{"compound": "ordered Hf0.25Zr0.75O2", "space_group": "Pmm2, No. 25", "system": "+1% biaxial strain in the (010) plane", "method": "GGA-PBE", "remark": "without LO-TO splitting", "highest zone-center phonon [cm-1]": 679}
{"compound": "B2 TiFe", "system": "+3.6% biaxial strain in the (001) plane", "method": "EAM (force field)", "remark": "without LO-TO splitting", "highest zone-center phonon [cm-1]": 260}
{"compound": "Ga3PAs2", "space_group": "Cm", "system": "+1% uniaxial strain along [010]", "method": "GFN1-xTB (tight binding)", "remark": "without LO-TO splitting", "highest zone-center phonon [cm-1]": 309}
{"compound": "ordered Si0.5Ge0.5", "space_group": "P-6m2, No. 187", "system": "+2% uniaxial strain along [11-20], other dimensions held", "method": "PET-OMat-S (machine-learned potential)", "remark": "without LO-TO splitting", "highest zone-center phonon [cm-1]": 443, "expt.": "Si0.5Ge0.5 (diamond-type random alloy, Fd-3m): highest zone-centre phonon 490 cm⁻¹ (film, 300 K, Raman scattering)"}
{"compound": "CsGeI2Br", "space_group": "P4/mmm, No. 123", "method": "GGA-PBEsol", "remark": "without LO-TO splitting", "highest zone-center phonon [cm-1]": 48}
{"compound": "GaAlSb2", "space_group": "R3m", "system": "-2.25% uniaxial strain along [0001], other dimensions held", "method": "GGA-PBEsol", "remark": "without LO-TO splitting", "highest zone-center phonon [cm-1]": 329}
{"compound": "trigonal selenium", "system": "+2% biaxial strain in the (0001) plane", "method": "PBE+D3(BJ)", "remark": "without LO-TO splitting", "highest zone-center phonon [cm-1]": 207, "expt.": "unstrained Se (chain-structured selenium, P3121): highest zone-centre phonon 236 cm⁻¹ (powder, Raman spectroscopy)"}
{"compound": "zinc blende copper(I) iodide", "method": "GGA-PBE", "remark": "without LO-TO splitting", "highest zone-center phonon [cm-1]": 121, "expt.": "highest zone-centre phonon 133 cm⁻¹ (single crystal, 80 K, Raman)"}
{"compound": "In3P2As", "space_group": "P3m1, No. 156", "method": "DFT-LDA", "remark": "without LO-TO splitting", "highest zone-center phonon [cm-1]": 328}
{"compound": "zinc blende gallium antimonide", "method": "PBE+D3(BJ)", "remark": "without LO-TO splitting", "highest zone-center phonon [cm-1]": 225, "expt.": "highest zone-centre phonon 226 cm⁻¹ (by Raman scattering, on a bulk sample)"}
{"compound": "LiScCoH5", "space_group": "P4/nmm, No. 129", "method": "PET-OMat-S (machine-learned potential)", "remark": "without LO-TO splitting", "highest zone-center phonon [cm-1]": 1777}
{"compound": "MgScAlO4", "space_group": "R3m, No. 160", "system": "at 8 GPa", "method": "rigid-ion Morse (force field)", "remark": "without LO-TO splitting", "highest zone-center phonon [cm-1]": 820, "expt.": "MgScAlO4 (alloy, R-3m) at ambient pressure: highest zone-centre phonon 840 cm⁻¹ (polarised Raman scattering)"}
{"compound": "IrCu2", "space_group": "P-3m1, No. 164", "system": "-4.5% biaxial strain in the (0001) plane, other dimensions held", "method": "CHGNet 0.3.0 (machine-learned potential)", "remark": "without LO-TO splitting", "highest zone-center phonon [cm-1]": 265}
{"compound": "ordered In0.5Ga0.5P0.5As0.5", "space_group": "P3m1, No. 156", "system": "at 3 GPa", "method": "PET-OMAD-S (machine-learned potential)", "remark": "without LO-TO splitting", "highest zone-center phonon [cm-1]": 328}
{"compound": "TaVW2", "space_group": "Pmmm, No. 47", "method": "GGA-PBEsol", "remark": "without LO-TO splitting", "highest zone-center phonon [cm-1]": 290}
{"compound": "TiTaRu2", "space_group": "Fm-3m", "method": "GGA-PBE", "remark": "without LO-TO splitting", "highest zone-center phonon [cm-1]": 212}
{"compound": "Ag2CuBi", "space_group": "Pmm2, No. 25", "method": "SevenNet-l3i5 (machine-learned potential)", "remark": "without LO-TO splitting", "highest zone-center phonon [cm-1]": 145}
{"compound": "Ga2Al2PSb3", "space_group": "Pm", "system": "+0.75% biaxial strain in the (001) plane", "method": "MACE-MPA-0+D3(BJ) (machine-learned potential)", "remark": "without LO-TO splitting", "highest zone-center phonon [cm-1]": 401}
{"compound": "ordered Ge0.25Si0.75", "space_group": "P3m1, No. 156", "system": "-1.2% biaxial strain in the (0001) plane", "method": "GGA-PBEsol", "remark": "without LO-TO splitting", "highest zone-center phonon [cm-1]": 504, "expt.": "Ge0.25Si0.75 (diamond-type random alloy, Fd-3m): highest zone-centre phonon 502 cm⁻¹ (film, 300 K, Raman scattering)"}
{"compound": "In5ScN6", "space_group": "R3, No. 146", "method": "SevenNet-l3i5 (machine-learned potential)", "remark": "without LO-TO splitting", "highest zone-center phonon [cm-1]": 550}
{"compound": "ordered Al0.5InGa0.5O3", "space_group": "R3, No. 146", "method": "GGA-PBE", "remark": "without LO-TO splitting", "highest zone-center phonon [cm-1]": 631}
{"compound": "CaMg2Sb2", "space_group": "P-3m1, No. 164", "system": "+1.2% uniaxial strain along [1-100]", "method": "GGA-PBE", "remark": "without LO-TO splitting", "highest zone-center phonon [cm-1]": 239}
{"compound": "MoSnSi", "space_group": "P3212", "system": "-1% biaxial strain in the (0001) plane", "method": "r2SCAN+D3(BJ)", "remark": "without LO-TO splitting", "highest zone-center phonon [cm-1]": 345}
{"compound": "RhPb", "space_group": "P63/mmc", "system": "on the lattice of RhSn", "method": "GGA-PBE", "remark": "without LO-TO splitting", "highest zone-center phonon [cm-1]": 203}